Simulation summary

Ni3S [C2/m] / PBEsol+DMFT / largest lasting moment of a d shell in the paramagnet 0.183 μB / largest instantaneous moment of a d shell 1.025 μB / mass enhancement of the quasiparticles 1.715
CuZnSi2O6 [P3m1] / PBEsol+SOC / net moment 0.10 μB per atom
Cu2CdSnS2Se2 [C2] / DFT-PBEsol / volume 22.4 Å³ per atom
orthorhombic tridymite (SiO2) [C2221], +2.4% biaxial strain in the (010) plane / hybrid DFT (HSE06) / lattice constant a 5.165 Å / lattice constant b 8.842 Å / lattice constant c 8.557 Å / density 2.042 g/cm³ / mean distance to the nearest neighbour 1.606 Å / shortest distance from Si to its first shell of neighbours 1.603 Å [lab value: SiO2 (C2221): a = 5.034, b = 8.755, c = 8.212 Å (diffraction, on the paper's own axes); unstrained SiO2 (α-tridymite, C2221): density 2.26 g/cm³]
Fe2CoNiGe8 [Immm], -0.8% biaxial strain in the (010) plane / HSE12s / calculated band gap 0.00 eV
Cs4Ag2PAs [Amm2], +1.6% biaxial strain parallel to (100), zero out-of-plane strain / DFT (r2SCAN) / hole mass (harmonic mean over directions) 1.283 m_e / energy relative to the unstrained cell 2.276 meV/atom / mean in-plane stress, positive in tension 0.666 GPa
MnNiS2O8 [P-3m1] / DFT-PBEsol / lowest optical phonon at the zone centre (negative if imaginary) 24.35 cm⁻¹
GdSn [Pm-3m] / DFT (r2SCAN) / net moment 3.79 μB per atom